DFT results

PBEsol+D3(BJ) predicts that trigonal Te in P3_121 (+1.5% (11-20) biaxial strain) has a strain energy of 4.066 meV/atom and a half-trace of the in-plane stress tensor (compression negative) of 1.549 GPa.
PBE+D3 predicts that In2GaAlO6 in R3 (+1.5% biaxial strain in the (11-20) plane, other dimensions held) has a calculated E_g (direct) of 1.993 eV.
In the lab, BaCeO3 (Pnma) shows a volume of 17.02 Å³/atom (298 K, diffraction). DFT-r2SCAN predicts that cubic perovskite BaCeO3 has a volume per atom of 17.5 Å³/atom.
rev-vdW-DF2 predicts that BaBiO3 in Pm-3m (remark: doubtful: it includes the strain energy of another functional's geometry) has a formation energy from the elements of -2.02 eV per atom.
SevenNet-l3i5 (machine-learned potential) predicts that ZnSnPAs in I212121 (-1.5% uniaxial strain along [001]) has a strain energy of 0.839 meV/atom and a σ (uniaxial, tension positive) of -0.707 GPa.
r²SCAN+D4 predicts that Ga4TeSe2S in P3m1 has a bulk modulus of 30 GPa.
optB88-vdW gives WMoTe4 in P-6m2 (+2% biaxial strain in the (0001) plane) a strain energy of 9.288 meV/atom and a half-trace of the in-plane stress tensor (compression negative) of 2.709 GPa.
Measurements on unstrained Ba2ZrTiO6 (alloy, Pm-3m) find a band gap of 3.3 eV (diffuse reflectance). DFT-PBEsol gives Ba2ZrTiO6 in P4/mmm (+2% uniaxial deformation along [110], cell otherwise fixed) a calculated bandgap energy of 1.68 eV.
DFT-PBEsol gives Ti5Te2Se2 in C2/m (-3.6% biaxial strain in the (100) plane, other dimensions held) an average nearest-neighbor distance of 2.569 Å, a minimum first-shell distance around Te of 2.710 Å and a longest Te bond length in the first coordination shell of 2.905 Å.
When BiNbO4 (P-1) at ambient pressure is measured, the volume is 13.55 Å³/atom (diffraction). DFT-PBE predicts that BiNbO4 in I-4m2 (at 10 GPa) has a volume per atom of 15.1 Å³/atom.
DFT-HSE06 predicts that Pb2SnTiO6 in P4mm (-3% [100] uniaxial strain) has a calculated E_g (direct) of 3.406 eV.
DFT-PBE gives NaLiI6O16 in P-4 (under 5 GPa pressure) a volume per atom of 13.8 Å³/atom.